Calculated properties

compound & symmetry & system & method & remark & result & experimental value \\
\hline
rhombohedral LiNbSO₆ & R3 & - & DFT-PBEsol & - & effective mass of electrons 0.94 m_0 & - \\
tetragonal LiAgSc₂Te₄ & I4̄ & - & PET-OMAD-S (machine-learned potential) & without LO-TO splitting & maximum zone-center phonon frequency (no LO-TO splitting) 298 cm⁻¹ & - \\
Fe5Li & P4/mmm & - & DFT-r2SCAN & - & V/N 12 Å³/atom & - \\
rhombohedral Ta₃Mo₄ & R3m & - & DFT-PBEsol & - & electrical resistivity at 300 K 6 μΩ-cm & - \\
CuPS4 & P-1 & - & HSE06+D3(BJ) & - & formation energy -0.2 eV atom⁻¹ & - \\
orthorhombic GeSiO₄ & Cmmm & biaxial ε∥ = +1.6%, (010) plane & vdW-DF2 & - & V/N 10 Å³/atom & - \\
LaLuV2O8 & I-4m2 & - & CHGNet 0.3.0 (machine-learned potential) & - & V/N 14 Å³/atom & - \\
hexagonal YPtAs & P6̄m2 & - & DFT-HSE06 & - & near-Fermi-level density of states (DOS, window half-width ≈ 0.2 eV) 0.301 states/eV per atom; mean Fermi velocity ⟨vF⟩ 6.286 10⁵ m/s & - \\
orthorhombic FeCl₄ & Cmmm & - & rVV10 & - & magnetic moment 0.0 μ_B/atom & - \\
tetragonal SrCuSeF & P4/nmm & ε_[110] = +2%, uniaxial & WC & - & ΔE vs. the undeformed cell 1.460 meV per atom; σ_uniaxial (tensile > 0) 1.280 GPa & - \\
orthorhombic Li₂SnO₃ & Cmmm & ε_[100] = -1.2%, uniaxial & rigid-ion Morse (force field) & - & ΔE vs. the undeformed cell 1.386 meV per atom; σ_uniaxial (tensile > 0) -3.611 GPa & - \\
zincblende MgSe & - & biaxial ε∥ = -2.4%, (111) plane & GLLB-SC & - & computed Eg (direct) 4.974 eV & unstrained MgSe (zincblende, F-43m): band gap 4.0 eV \\
B4Se4ClF3 & Amm2 & - & r2SCAN+D3(BJ) & - & formation energy -1.1 eV atom⁻¹ & - \\
tetragonal AgCo₂Al₃ & P4/mmm & - & DFT (LDA) & - & min. optical phonon freq. at Γ (imag. as negative) 76.77 cm⁻¹ & - \\
monoclinic CdAlSiN₃ & P2₁ & biaxial ε∥ = +1.5%, (100) plane & DFT-HSE06 & - & V/N 12 Å³/atom & - \\
wurtzite BP & - & biaxial ε∥ = +1.5%, (112̄0) plane & WC & - & computed Eg (direct) 2.551 eV & BP (F-43m): smallest direct gap 4.25 eV (film, photo- and electroreflectance) \\
rhombohedral Cd₃S₂Se & R3m & - & PET-OMat-S (machine-learned potential) & - & mean κ_lat (T = 300 K) 6.662 W/m-K; 300 K lattice thermal conductivity (LTC) transverse to the c axis 6.703 W/m-K; c-axis κ_lat at room temperature 6.579 W/m-K; orientation-averaged phonon thermal conductivity at room temperature for isotopically pure material 6.840 W/m-K & - \\
tetragonal HgPdAu₆ & I4/mmm & - & DFT-r2SCAN & without LO-TO splitting & maximum zone-center phonon frequency (no LO-TO splitting) 141 cm⁻¹ & - \\
monoclinic WTiSiGe₃ & C2 & - & PBEsol+DMFT & - & computed band gap 0.0 eV & - \\
InAsS & P21/m & +1.6% uniaxial strain along [100] & BEEF-vdW & - & ΔE vs. the undeformed cell 0.208 meV per atom; σ_uniaxial (tensile > 0) 0.213 GPa & - \\
Ga4Te3Se & Pm & - & PBEsol+D3(BJ) & - & V/N 27 Å³/atom & - \\
monoclinic Ba₂SrCaSe₄ & P2/m & - & DFT-PBEsol & - & V/N 31 Å³/atom & - \\
tetragonal BaAgAl₆ & P4/mmm & - & PET-OMat-S (machine-learned potential) & - & formation energy -0.2 eV atom⁻¹ & - \\
monoclinic Ta₉Sn₂Pb & C2/m & - & DFT-HSE06 & without LO-TO splitting & maximum zone-center phonon frequency (no LO-TO splitting) 211 cm⁻¹ & - \\
In2O3 & C2/m & - & GW (G0W0 from r2SCAN) & - & computed band gap 2.4 eV & In2O3 (bixbyite): band gap 2.9 eV (direct, dipole-forbidden) \\
rhombohedral CaCsSCl & R3m & - & DFT (LDA) & - & bulk modulus 38 GPa & - \\
D022 Pd₃In & - & under 7.5 GPa pressure & optB88-vdW & - & near-Fermi-level density of states (DOS, window half-width ≈ 0.2 eV) 0.381 states/eV per atom; mean Fermi velocity ⟨vF⟩ 6.844 10⁵ m/s & - \\
triclinic KTlCu₂BrCl₃ & P1 & - & DFT-r2SCAN & - & V/N 28 Å³/atom & - \\
orthorhombic WMoRuCu & Pmm2 & - & DFT (LDA) & - & formation energy 0.2 eV atom⁻¹ & - \\
trigonal CaMn₂P₂ & P3̄m1 & ε_[0001] = +0.75%, uniaxial & SevenNet-l3i5 (machine-learned potential) & - & min. optical phonon freq. at Γ (imag. as negative) 135.7 cm⁻¹ & - \\
rhombohedral Sn₂SeTe & R3̄m & - & DFT-PBEsol & without LO-TO splitting & maximum zone-center phonon frequency (no LO-TO splitting) 147 cm⁻¹ & - \\
Sr2TiAlO6 & Fm-3m & - & HSE12+SOC & - & computed band gap 0.0 eV & - \\